DFT results

GGA-PBE predicts that ε-Ti$_{2}$N (space group P4$_{2}$/mnm, tetragonal) (+3% [100] uniaxial strain, lateral dimensions fixed) has a lowest zone-centre optic mode frequency (negative when imaginary) of 83.31 cm^-1.
GGA-PBEsol gives trigonal N2 P1 V6 (space group P$\bar{3}$1m, trigonal) a lowest zone-centre optic mode frequency (negative when imaginary) of 123.5 cm^-1.
MACE-MPA-0 (machine-learned potential) predicts that rhombohedral ordered Mg$_{0.75}$Zn$_{0.25}$O (space group R$\bar{3}$m, rhombohedral) (+1% [11$\bar{2}$0] uniaxial strain, lateral dimensions fixed) has a lowest zone-centre optic mode frequency (negative when imaginary) of 111.5 cm^-1.
Stillinger-Weber (force field) gives monoclinic Cd7 Hg1 S6 Se2 (space group Cm, monoclinic) a lowest zone-centre optic mode frequency (negative when imaginary) of 53.28 cm^-1.
GGA-PBE predicts that hexagonal Ca1 S1 (space group P6$_{3}$/mmc, hexagonal) has a lowest zone-centre optic mode frequency (negative when imaginary) of 119.9 cm^-1, a mean clamped-ion dielectric constant of 3.999, a polarization-averaged long-wavelength refractive index of 2.000 and a double refraction (n$_{e}$ − n$_{o}$) of 0.156.
GGA-PBE gives hexagonal Al5 Nb1 (space group P6$_{3}$22, hexagonal) (-0.8% [0001] uniaxial strain) a lowest zone-centre optic mode frequency (negative when imaginary) of 124.3 cm^-1.
GGA-PBEsol gives tetragonal Br1 I5 K2 Si1 (space group I4mm, tetragonal) a lowest zone-centre optic mode frequency (negative when imaginary) of -33.03 cm^-1.
MACE-MPA-0 (machine-learned potential) predicts that orthorhombic ordered Ta$_{1.5}$Nb$_{0.5}$S$_{5}$ (space group Pmm2, orthorhombic) has a lowest zone-centre optic mode frequency (negative when imaginary) of -119.2 cm^-1.
GGA-PBEsol predicts that a sheet of MgCdCl4 (+1% uniaxial strain in its plane, at right angles to a shortest lattice vector) has a lowest zone-centre optic mode frequency (negative when imaginary) of 69.84 cm^-1.
PET-OMat-S (machine-learned potential) predicts that ε-FeSi has a lowest zone-centre optic mode frequency (negative when imaginary) of 207.9 cm^-1.
GGA-PBE predicts that tetragonal Au1 Si3 Sr1 (space group I4mm, tetragonal) has a lowest zone-centre optic mode frequency (negative when imaginary) of 99.96 cm^-1.
DFT-LDA predicts that a sheet of B1 C1 O1 Sc1 has a lowest zone-centre optic mode frequency (negative when imaginary) of -130.8 cm^-1.
PET-MAD-S 1.6 (machine-learned potential) predicts that hexagonal Au3 C3 Ga2 In1 (space group P$\bar{6}$2m, hexagonal) has a lowest zone-centre optic mode frequency (negative when imaginary) of 17.46 cm^-1.
SevenNet-0 (machine-learned potential) predicts that monoclinic As3 Ga5 In1 Sb3 (space group Cm, monoclinic) has a lowest zone-centre optic mode frequency (negative when imaginary) of 46.04 cm^-1.
PET-MAD-S 1.6 (machine-learned potential) predicts that MgHg3S4 (space group Amm2) has a lowest zone-centre optic mode frequency (negative when imaginary) of 12.80 cm^-1.
Experimentally, unstrained Al1 Cu1 O2 (R-3m) has an electronic permittivity of 3.6 (single crystal, along c, refractive index from interference fringes). GGA-PBE gives hexagonal Al1 Cu1 O2 (space group P6$_{3}$/mmc, hexagonal) (at the lattice parameters of ScCuO$_{2}$) a lowest zone-centre optic mode frequency (negative when imaginary) of 76.87 cm^-1, a mean clamped-ion dielectric constant of 5.091 and a polarization-averaged long-wavelength refractive index of 2.256.
PBE+D3(BJ) predicts that rhombohedral P2 Pb1 Si1 (space group R3m, rhombohedral) (at 1 gigapascals) has a lowest zone-centre optic mode frequency (negative when imaginary) of 58.93 cm^-1.
PET-MAD-S 1.6 (machine-learned potential) predicts that Ga2S2Te (space group I4/mmm) has a lowest zone-centre optic mode frequency (negative when imaginary) of 46.22 cm^-1.
GFN1-xTB (tight binding) predicts that hexagonal C1 Si1 (space group P$\bar{6}$m2, hexagonal) has a lowest zone-centre optic mode frequency (negative when imaginary) of 13.53 cm^-1.
GGA-PBE predicts that cubic Au1 Pt3 (space group Pm$\bar{3}$m, cubic) has a lowest zone-centre optic mode frequency (negative when imaginary) of 107.2 cm^-1.
Stillinger-Weber (force field) gives a sheet of Mo1 Se2 (-2% in-plane biaxial strain) a lowest zone-centre optic mode frequency (negative when imaginary) of 166.9 cm^-1.
MACE-MPA-0 (machine-learned potential) predicts that hexagonal Fe1 Pd1 (space group P6$_{3}$/mmc, hexagonal) has a lowest zone-centre optic mode frequency (negative when imaginary) of 63.84 cm^-1.
GGA-PBE gives YGaAlN3 (space group P3m1) a lowest zone-centre optic mode frequency (negative when imaginary) of 61.94 cm^-1 and a mean clamped-ion dielectric constant of 8.420.
PET-OMAD-S (machine-learned potential) predicts that hexagonal N1 Zr1 (space group P6$_{3}$/mmc, hexagonal) ((0001) plane strained biaxially by -1.6%) has a lowest zone-centre optic mode frequency (negative when imaginary) of 181.3 cm^-1.